Calculated properties

Task: estimate the DFT-LDA result for Ir₂AgZn₅ (I4/mmm, no. 139) (uniaxial [100] strain of -0.5%).
Answer: DOS near EF (about ±0.2 eV) 0.381 states/eV per atom

Task: estimate the r²SCAN result for HfTiGe (P4/nmm, no. 129) (+3% (110) biaxial strain).
Answer: DOS near EF (about ±0.2 eV) 0.750 states/eV per atom and mean in-plane stress σ∥ (positive = tensile) 8.427 GPa

Q: What does GGA-PBEsol give for V₂RhCo (P4/mmm, no. 123)?
A: The DOS near EF (about ±0.2 eV) is 1.145 states/eV per atom, the ⟨vF⟩ is 3.182 10⁵ m/s, the GH is 87.18 GPa, the E_VRH is 234.6 GPa, the C11 is 412.7 GPa and the C12 is 133.2 GPa.

Q: What does DFT-LDA give for La₂Ni₄ZnGa₃ (P4̄m2, no. 115)?
A: The DOS near EF (about ±0.2 eV) is 0.777 states/eV per atom.

Task: estimate the GGA-PBEsol result for Ir₂Ni₄Al₂C (P4/mmm, no. 123) (in the Ir₂Ni₄In₂C lattice).
Answer: DOS near EF (about ±0.2 eV) 0.359 states/eV per atom

Task: estimate the GGA-PBEsol result for CrFe (Pmma, no. 51).
Answer: DOS near EF (about ±0.2 eV) 1.612 states/eV per atom, ⟨vF⟩ 2.267 10⁵ m/s, DOS spin polarization near EF -3.67 % and maximum atom-resolved spin moment 0.202 μ_B

Q: What does WC give for VPd₃ (Pm3̄m, no. 221) ((001) in-plane biaxial strain of +1%, no out-of-plane cell relaxation)?
A: The DOS near EF (about ±0.2 eV) is 1.236 states/eV per atom, the DOS spin polarization near EF is 87.80 % and the maximum atom-resolved spin moment is 1.380 μ_B.

Q: What does DFT-LDA give for SrAuSi₂ (Cmcm, no. 63)?
A: The DOS near EF (about ±0.2 eV) is 0.374 states/eV per atom.

Q: What does HSE give for TbMnSb₂ (P4/nmm, no. 129) (+2.4% (001) biaxial strain)?
A: The DOS near EF (about ±0.2 eV) is 0.382 states/eV per atom, the DOS spin polarization near EF is 31.83 % and the maximum atom-resolved spin moment is 6.157 μ_B.

Q: What does HSEsol give for Ti₂Se (P6₃/mmc, no. 194)?
A: The DOS near EF (about ±0.2 eV) is 0.413 states/eV per atom.

Task: estimate the SCAN+rVV10 result for ordered CeCoSi₀.₅Ge₀.₅H (P4mm, no. 99).
Answer: DOS near EF (about ±0.2 eV) 0.776 states/eV per atom

Q: What does optB88-vdW give for Au3Cu (Pm-3m) (+1% biaxial strain in the (111) plane) (remark: doubtful)?
A: The DOS near EF (about ±0.2 eV) is 0.314 states/eV per atom and the ⟨vF⟩ is 8.778 10⁵ m/s.

Q: What does HSE06+D3(BJ) give for In3Se4 (R-3m) (at 1 GPa)?
A: The DOS near EF (about ±0.2 eV) is 0.146 states/eV per atom.

Task: estimate the r2SCAN+rVV10 result for Nb3Pt (Pm-3n) (on the lattice of Hf3Pt).
Answer: DOS near EF (about ±0.2 eV) 1.393 states/eV per atom

Q: What does GGA-PBEsol give for Pt₂CuAl₄ (C2/m, no. 12) (in the Ni₂CuAl₄ lattice)?
A: The DOS near EF (about ±0.2 eV) is 0.280 states/eV per atom.

Task: estimate the r²SCAN result for Pd2CuIn (P4/mmm) (-1% biaxial strain in the (110) plane).
Answer: DOS near EF (about ±0.2 eV) 0.203 states/eV per atom, ⟨vF⟩ 6.473 10⁵ m/s, E_strain 2.315 meV atom⁻¹ and mean in-plane stress σ∥ (positive = tensile) -2.409 GPa

Q: What does GGA-PBEsol give for Ti₄NbCo₅ (P4/mmm, no. 123) (under 8 GPa) (remark: doubtful)?
A: The DOS near EF (about ±0.2 eV) is 1.000 states/eV per atom and the maximum atom-resolved spin moment is 0.648 μ_B.

Task: estimate the GGA-PBEsol result for uranium digermanide (Cmmm, no. 65) (+4.5% (100) biaxial strain).
Answer: DOS near EF (about ±0.2 eV) 1.768 states/eV per atom, DOS spin polarization near EF 65.38 %, maximum atom-resolved spin moment 1.615 μ_B, E_strain 31.76 meV atom⁻¹ and mean in-plane stress σ∥ (positive = tensile) 5.516 GPa
When unstrained UGe2 (orthorhombic, Cmmm) is measured, the ordered moment is 1.4 μB (for U, quoted from earlier experiment).

Task: estimate the HSE result for TiCo₂IrSi₅ (P3m1, no. 156) (+1% (0001) biaxial strain).
Answer: DOS near EF (about ±0.2 eV) 0.347 states/eV per atom

Task: estimate the GGA-PBEsol result for CoPd₅ (P6̄m2, no. 187) ((0001) in-plane biaxial strain of +1.6%, no out-of-plane cell relaxation).
Answer: DOS near EF (about ±0.2 eV) 1.429 states/eV per atom, DOS spin polarization near EF -47.99 %, maximum atom-resolved spin moment 2.067 μ_B, local orbital moment on the most magnetic species 0.116 μ_B, E_strain 9.700 meV atom⁻¹ and mean in-plane stress σ∥ (positive = tensile) 6.713 GPa

Q: What does HSE give for Ti3WRu3Co (P4mm)?
A: The DOS near EF (about ±0.2 eV) is 0.241 states/eV per atom, the DOS spin polarization near EF is 16.87 % and the maximum atom-resolved spin moment is 1.905 μ_B.

Task: estimate the AM05 result for Nb₂Cr₃Ru (R3̄m, no. 166).
Answer: DOS near EF (about ±0.2 eV) 1.529 states/eV per atom

Task: estimate the r²SCAN result for La₂AlSi (Amm2, no. 38) (-1.5% (010) biaxial strain).
Answer: DOS near EF (about ±0.2 eV) 0.681 states/eV per atom, E_strain 4.083 meV atom⁻¹ and mean in-plane stress σ∥ (positive = tensile) -1.609 GPa

Task: estimate the HSE result for Sc₄InSeS₂ (P2/m, no. 10).
Answer: DOS near EF (about ±0.2 eV) 0.397 states/eV per atom

Q: What does MS-B86bl give for Fe₄PtAl₂ (R3̄m, no. 166) (under 2 GPa)?
A: The DOS near EF (about ±0.2 eV) is 0.463 states/eV per atom, the DOS spin polarization near EF is -4.29 % and the maximum atom-resolved spin moment is 2.371 μ_B.

Task: estimate the r²SCAN result for ZrNbSi (P6̄2m, no. 189).
Answer: DOS near EF (about ±0.2 eV) 0.950 states/eV per atom

Task: estimate the HSE03 result for CsRb3Cu2Sn2 (Pm).
Answer: DOS near EF (about ±0.2 eV) 0.591 states/eV per atom

Q: What does BEEF-vdW give for PtTaCl6 (C2/m)?
A: The DOS near EF (about ±0.2 eV) is 0.402 states/eV per atom.

Q: What does GGA-PBEsol give for Nb₄In₃ (I4/mmm, no. 139) (in the Nb₄Al₃ lattice)?
A: The DOS near EF (about ±0.2 eV) is 0.715 states/eV per atom.

Q: What does MS-PBEl give for LaPbBi₂ (P4/mmm, no. 123) (remark: doubtful)?
A: The DOS near EF (about ±0.2 eV) is 0.593 states/eV per atom and the ⟨vF⟩ is 7.146 10⁵ m/s.

Task: estimate the DFT-LDA result for TaRu (Cmcm, no. 63) (in the TaCu lattice).
Answer: DOS near EF (about ±0.2 eV) 1.037 states/eV per atom

Task: estimate the GGA-PBEsol result for Ca₂Co₃Cd (R3̄m, no. 166) (ferromagnetic alignment).
Answer: DOS near EF (about ±0.2 eV) 0.731 states/eV per atom, DOS spin polarization near EF -42.88 % and maximum atom-resolved spin moment 1.333 μ_B